First-principles data

r²SCAN+U run on monoclinic V6O13 [Cm] finished: volume = 11.5 Å³/atom; vs lab value: V6O13 (Pc): volume = 11.52 Å³/atom (95 K, diffraction)
r²SCAN+rVV10 run on SrCaSi [Pnma] finished: density = 2.88 g/cm³, energy above competing phases = -20 meV/atom, cohesive energy = 3.55 eV/atom
r²SCAN+rVV10 run on monoclinic Ga3SiCN3 (010) surface [Pm] (remark: may be polar) finished: surface energy = 2.62 J/m2
DFT-r2SCAN run on monoclinic GaAl7N8 [Cm] finished: net moment = 0.00 μB/atom
r²SCAN+rVV10 run on tetragonal BaNbO2N [P4/mmm] finished: density = 6.65 g/cm³, energy above competing phases = 81 meV/atom, cohesive energy = 6.43 eV/atom
DFT-r2SCAN run on triclinic Zr8Nb7PdC16 [P-1] finished: density = 7.21 g/cm³, energy above competing phases = 124 meV/atom, cohesive energy = 7.46 eV/atom, states at Fermi level = 0.37 per eV per atom
DFT-r2SCAN run on tetragonal Cu3AsTe4 [I-42m], neutral Cu vacancy finished: change of the net moment by a vacancy = 0.00 μB
DFT-r2SCAN run on Y2GeO2 [I4/mmm], (102) surface finished: surface energy = 0.74 J/m2
DFT-HSE06 run on monoclinic LaY7O12 [C2/c] finished: electronic permittivity = 3.59, lowest optical vibration at Γ = 76 cm⁻¹, highest vibration at Γ, with the longitudinal shift = 620 cm⁻¹
r²SCAN, for its lowest face run on orthorhombic Pd5Zn2Al [Pbam] finished: surface energy = 1.48 J/m², work function = 4.68 eV
DFT-HSE06 run on rhombohedral Ba4PtO6 [R-3c] finished: calculated least direct gap = 3.54 eV
rev-vdW-DF2 run on monoclinic ZnSnF4 [C2] finished: energy of formation = -2.35 eV/atom
r²SCAN+rVV10 run on monoclinic Co4ZnGa11 [P2/m] finished: volume = 15.1 Å³/atom
DFT-r2SCAN run on trigonal BiTi2O6 [P-31m] finished: volume = 11.8 Å³/atom
DFT-r2SCAN run on orthorhombic TiV3C [Pnma], B interstitial defect finished: volume that one added B atom takes up = 6.2 Å³, change of the cell's net moment with one B atom added = 0.00 μB
r²SCAN+rVV10 run on monoclinic PdAl31Bi16P16 [C2] finished: volume = 25.3 Å³/atom
DFT-r2SCAN run on monoclinic MnFe3Ni6 [P21/m] finished: density = 8.50 g/cm³, energy above competing phases = 25 meV/atom, cohesive energy = 4.64 eV/atom, states at Fermi level = 0.53 per eV per atom
the study of adsorption in HSE06 (starting from r²SCAN's structures) run on tetragonal CaCu2O4 (211) surface [I41/a] finished: adsorption energy of OH by HSE06 = -0.62 eV
DFT-r2SCAN run on rhombohedral Ba4ZrO6 [R-3c] finished: bulk modulus = 83 GPa
DFT-r2SCAN run on hexagonal RbYSe2 [P63/mmc] finished: density = 4.49 g/cm³, energy above competing phases = -159 meV/atom, cohesive energy = 4.52 eV/atom
DFT-r2SCAN run on tetragonal Pd4Cu3Si [I4/mmm] finished: adsorption energy of H by r2SCAN = -0.44 eV, adsorption energy of S by r2SCAN = -1.662 eV, adsorption energy of H less that of S by r2SCAN = 1.22 eV
DFT-r2SCAN run on rhombohedral Zr7SnV16O56 [R-3] finished: energy of formation = -2.82 eV/atom
DFT-r2SCAN run on hexagonal ThRu3Si2 [P6/mmm] finished: bulk modulus = 207 GPa
DFT-r2SCAN run on tetragonal Pd5GaAl2 (101) surface [I4/mmm] finished: work function = 4.62 eV